Simulation summary

ZrSiO4 (P321) | PBEsol (remark: doubtful) | calculated smallest direct gap 4.733 eV
BaSr3F8 (R-3m), +0.5% biaxial strain in the (0001) plane | PBEsol | out-of-plane strain normal to (0001) -0.447 %
GeSiCSn (Pmm2) | PBEsol | longest center-to-vertex distance in the C coordination polyhedron 1.901 Å
Ga6P5As (P3m1), +2.25% shear strain between [0001] and [1-100] | PBEsol | calculated band-gap energy 1.0 eV
In4Ga4SSe7 (P3m1) | PBE+D3(BJ) | ΔHf -0.5 eV atom⁻¹
Hf4PtZn (C2/m, monoclinic) | PBEsol | ΔHf -0.6 eV atom⁻¹
strontium disilicide (P6/mmm, hexagonal) | WC (remark: doubtful) | average DOS within approximately ±0.2 eV of the Fermi level 0.549 states/eV per atom
MgHgZnTe3 (P3m1, trigonal) | PBE+D3 | electron band mass 0.04 m0
GeSiN2O (Cc, monoclinic), -1% [010] uniaxial strain | PBEsol | static dielectric constant κ 7
NaO4I (I41/a, tetragonal), +2.4% [110] uniaxial strain | r2SCAN (remark: without LO-TO splitting) | top zone-centre optical mode 847 cm⁻¹ [experiment: unstrained NaO4I (I41/a): highest zone-centre phonon 847.3 cm⁻¹ (powder, 293 K, Raman)]
Ga5Al3As8 (P3m1), P3m1 order with 38% unlike pairs | HSE06@PBE | calculated smallest direct gap 1.171 eV
Sc3Ga2AlN6 (P3m1, trigonal), biaxially strained by +3% in the (0001) plane | PBE | E_strain 15.50 meV/atom | mean in-plane normal stress in the tension-positive convention 5.969 GPa